Calculated properties

Formula & Symmetry & System & Theory & Remark & Result & expt. \\
\hline
CaMnF6 & Fm-3m, no. 225 & - & DFT-r2SCAN & doubtful & electron effective mass 2.23 m_0 & - \\
HfPd6Al & Cmmm & Cmmm order & mBEEF & - & electronic density of states near the Fermi level (within about 0.4 eV) 0.483 states/eV per atom & - \\
CdGa7 & Fm-3m, no. 225 & - & GAM & without LO-TO splitting & highest-frequency Γ mode without LO–TO splitting 194 cm⁻¹ & - \\
C4H12CuN2O4 & P21/c, no. 14 & 0.5 GPa & rVV10 & - & computed band gap Eg 0.88 eV & - \\
MnNiPt6 & I4/mmm, no. 139 & - & PBEsol+DMFT & - & computed band gap Eg 0.00 eV & - \\
L10 FePd & P4/mmm & - & DFT-r2SCAN & - & electronic density of states near the Fermi level (within about 0.2 eV) 0.584 states/eV per atom; average Fermi velocity 5.292 10⁵ m/s; spin polarization ratio near the Fermi energy -56.07 %; largest on-site spin moment 3.183 μB & ordered moment 3.01 μB (for Fe, extrapolated from room temperature to 0 K, by neutron diffraction) \\
Ru2CuAl6 & C2/m & at 5 GPa & DFT-r2SCAN & - & distance from Ru to its farthest first-shell neighbor 3.158 Å; dilatation ΔV/V -2.930 % & - \\
Y2Si2O7 & Fd-3m, no. 227 & +1% [110] uniaxial strain & DFT-HSE06 & - & computed band gap Eg 6.64 eV & - \\
Mo3S5Se & P3m1 & - & rev-vdW-DF2 & - & formation energy per atom -0.97 eV per atom & - \\
HfTiAg & P4/nmm, no. 129 & - & DFT-PBEsol & - & electronic density of states near the Fermi level (within about 0.2 eV) 1.022 states/eV per atom; relative energy E_rel (reference: I4mm structure) 80.34 meV per atom & - \\
AsO2 & I41/amd & - & mTASK & - & electronic density of states near the Fermi level (within about 0.2 eV) 0.271 states/eV per atom & - \\
BaSbH & P1, no. 1 & ε_biax = -3% in the (010) plane & DFT-PBEsol & doubtful: the gap is so narrow that the bands may be inverted & electron effective mass 0.15 m_0 & - \\
LiTiRhGe & F-43m, no. 216 & - & TASK & - & computed min. direct gap 2.030 eV & - \\
PdSiP2 & Ima2 & - & DFT-PBEsol & - & electronic density of states near the Fermi level (within about 0.4 eV) 0.338 states/eV per atom & - \\
CaTi2In4 & I4/mmm & - & r²SCAN+rVV10 & - & average volume per atom 21.8 Å^3/atom & - \\
C8H9IN2O3 & P-1, no. 2 & - & DFT (LDA) & doubtful & electron effective mass 3.60 m_0 & - \\